crystal & symmetry & case & functional & result & measured \\
\hline
InGa6P7 & R3m & +2% biaxial strain in the (0001) plane & DSH+SOC & calculated direct band gap 1.887 eV & - \\
HfBa$_2$Se$_4$ & I4/mmm, #139 & (001) in-plane biaxial strain of +1.5%, no out-of-plane cell relaxation & hybrid DFT (HSE06) & calculated direct band gap 1.437 eV; elastic strain energy 5.300 meV/atom; avg. in-plane stress (+ = tension) 1.740 GPa & - \\
YLF & P4/mmm, #123 & - & CAM-B3LYP & calculated direct band gap 12.68 eV & LiYF4 (scheelite, I41/a): band gap = 10.0 eV \\
sodium diselenide & Cmce, #64 & - & hybrid DFT (HSE06) & calculated direct band gap 2.039 eV & - \\
K2HOCl & P21/m & - & hybrid DFT (HSE06) & calculated direct band gap 5.511 eV & - \\
ordered Cd$_{0.5}$Hg$_{0.5}$S & Pmn2$_1$, #31 & - & HISS+SOC & calculated direct band gap 1.582 eV & - \\
Bi$_3$Ca$_6$IBr$_2$ & C2/m, #12 & - & ωB97X & calculated direct band gap 4.915 eV & - \\
anatase-type zirconia & - & +2.4% equibiaxial strain in (110) & mBJ & calculated direct band gap 4.944 eV & unstrained ZrO2 (monoclinic, P21/c): smallest direct gap = 5.3 eV (electron energy loss spectroscopy) \\
InY$_3$S$_6$ & R3, #146 & - & GW (G0W0@HSE06) & calculated direct band gap 3.639 eV & - \\
PSCl & P3m1 & - & HSEsol & calculated direct band gap 1.770 eV & - \\
InKCl$_3$ & R3, #146 & (0001) in-plane biaxial strain of +1%, no out-of-plane cell relaxation & HSEsol & calculated direct band gap 3.404 eV & - \\
GaIrS & Pmn2$_1$, #31 & - & hybrid DFT (HSE06) & calculated direct band gap 1.587 eV & - \\
CuSr$_2$O$_2$I & R$\bar{3}$m, #166 & - & optB88-vdW & calculated direct band gap 2.680 eV & - \\
AgTaO3 & Pm-3m & - & LDA (VWN) & calculated direct band gap 2.139 eV & - \\
ordered Cs$_{0.5}$Rb$_{0.5}$Br & P4/mmm, #123 & in the unit cell of CsRbCl$_2$ & hybrid DFT (HSE06) & calculated direct band gap 6.072 eV & - \\
lead(II) oxide & Imm2, #44 & -0.8% equibiaxial strain in (001) & TPSS & calculated direct band gap 1.458 eV & unstrained PbO (P4/nmm): smallest direct gap = 2.84 eV (300 K, optical absorption) \\
CsYSTe & R3m & - & DFT (PBEsol) & calculated direct band gap 1.807 eV & - \\
α-cristobalite silica & P4$_3$2$_1$2, #96 & - & HSE06@PBE & calculated direct band gap 7.407 eV & SiO2 (P42/mnm): optical gap = 8.75 eV (single crystal, 290 K, optical absorption threshold) \\
HgF2 & P3m1 & - & DD-r2SCANH & calculated direct band gap 3.779 eV & - \\
ordered In0.5Ga0.25Al0.25P & Pmm2, orthorhombic & - & hybrid DFT (HSE06) & calculated direct band gap 2.104 eV & - \\
ordered AlP$_{0.75}$As$_{0.25}$ & Amm2, #38 & -3% equibiaxial strain in (010) & r2SCAN+D3(BJ) & calculated direct band gap 1.274 eV & - \\
NbLiSeO$_6$ & R3, #146 & - & DD-RSH-CAM & calculated direct band gap 4.390 eV & - \\
rocksalt barium oxide & Fm$\bar{3}$m, #225 & +1.2% equibiaxial strain in (001) & DSH & calculated direct band gap 4.622 eV & unstrained BaO (NaCl type, Fm-3m): smallest direct gap = 3.98 eV (single crystal, 2 K, direct gap at X point) \\
alpha-mercury sulfide & - & - & DFT (PBEsol) & calculated direct band gap 1.279 eV & band gap = 2.1 eV (cinnabar (alpha), direct) \\
Hg$_2$Mg$_2$Se$_3$Te & R3m, #160 & +2% equibiaxial strain in (11$\bar{2}$0) & r2SCANh & calculated direct band gap 0.740 eV; elastic strain energy 5.480 meV/atom; avg. in-plane stress (+ = tension) 1.497 GPa & - \\
β′-MoO3 & P21/c & +4.5% shear strain between [010] and [001] & hybrid DFT (HSE06) & calculated direct band gap 2.877 eV & MoO3 (orthorhombic alpha-MoO3, Pnma): smallest direct gap = 3.2 eV (nanostructure, diffuse reflectance spectroscopy) \\
KNO3 & R3m & +1% biaxial strain in the (10-10) plane, other dimensions held & r2SCAN+D3(BJ) & calculated direct band gap 3.525 eV & - \\
TaBa$_2$ScO$_6$ & Amm2, #38 & in the unit cell of ScPb$_2$TaO$_6$ & hybrid DFT (HSE06) & calculated direct band gap 3.043 eV & unstrained TaBa2ScO6 (Fm-3m): band gap = 4.66 eV (powder, diffuse reflectance) \\
AsS$_2$ & C2/m, #12 & - & SCAN & calculated direct band gap 1.547 eV & - \\
zincblende aluminum phosphide & F$\bar{4}$3m, #216 & +1.5% equibiaxial strain in (111) & r2SCAN0 & calculated direct band gap 4.853 eV & unstrained AlP (zincblende, F-43m): smallest direct gap = 3.63 eV (4 K, optical) \\
RhBa$_4$AsBrCl & P2/m, #10 & under uniaxial strain of +2% in the [010] direction & LDA (VWN) & calculated direct band gap 1.008 eV & - \\
chalcopyrite zinc tin nitride & - & pressure: 5 GPa & GW (G0W0@r2SCAN) & calculated direct band gap 1.066 eV & - \\